According to MACE-MPA-0+D3(BJ) (machine-learned potential), RbCs2P (space group Fm-3m, cubic) has an elastic constant C11 of 18.18 GPa, an elastic constant C12 of 18.44 GPa and an elastic constant C44 of 13.25 GPa. According to LDA, ordered AlAs0.2Sb0.8 (space group Cm, monoclinic) has a volume of 27.1 Å³/atom. At the TPSSh level, rhombohedral germanium telluride (uniaxially strained by +3% along [11-20]) shows a theoretical band gap of 0.66 eV. Experiment gives unstrained GeTe (R3m) an optical gap of 0.8 eV (crystalline, approximate absorption edge, probably Burstein-shifted above the true gap). At the rSCAN level, WRu2Si (space group P4/mmm) shows a theoretical band gap of 0.00 eV. According to PBEsol, Ba3SiS4O (space group R3m, rhombohedral) has a bulk modulus of 44 GPa. According to PBEsol, zinc-blende boron nitride (uniaxially strained by +1% along [001]) has a lowest optical phonon at the zone centre (negative if imaginary) of 1035 cm⁻¹, a mean electronic relative permittivity of 4.639, a long-wavelength refractive index (mean over directions) of 2.154 and a birefringence (extraordinary less ordinary index) of 0.013. Experimentally, unstrained BN (cubic, F-43m) has an electronic permittivity of 4.5 (300 K) and a refractive index of 2.12. Experimentally, unstrained BN (hexagonal layered (hBN), P63/mmc) has a size of the birefringence of 0.9 (single crystal, at 250 nm, optically negative, imaging spectroscopic ellipsometry). At the r²SCAN+rVV10 level, Ba2ZrTiSe6 (space group Fm-3m) shows a formation energy of -1.78 eV/atom. According to PBEsol, YAlF6 (space group Fm-3m, cubic) has a mean electron effective mass of 0.61 m_e. At the LDA level, TiSi3C4 (space group P3m1, trigonal) shows a theoretical band gap of 0.98 eV. According to PET-OMat-S (machine-learned potential), BaCu2Al (space group P6_3/mmc, hexagonal) has a lowest optical phonon at the zone centre (negative if imaginary) of 35.13 cm⁻¹. According to r²SCAN, ordered In0.25Al0.75Sb (space group I-42m, tetragonal) (+1% isotropic strain within the (100) plane) has an energy relative to the unstrained cell of 1.531 meV/atom and a mean in-plane stress, positive in tension of 0.788 GPa. According to vdW-DF-C09, Ca3SeC3 (space group Cmmm, orthorhombic) has a formation energy of -0.60 eV/atom. At the HSE06 level, Ba2HfOS3 (space group Immm, orthorhombic) shows a transverse speed of sound in a polycrystal of 2.646 km/s and an elastic Debye temperature of 303.4 K. At the PBEsol level, Cs3La3S3Te2Se (space group Cm) shows a bulk modulus of 34 GPa. At the PBEsol+SOC level, hcp cobalt shows a net magnetic moment of 1.56 μB/atom. As measured, Co (P63/mmc) has a saturation moment per atom of 1.7 μB (0 K). At the HSE06 level, CuAgZnGeS4 (space group I-4, tetragonal) (lattice parameters set to CuAgZnSnS4 values) shows a theoretical smallest direct gap of 1.356 eV.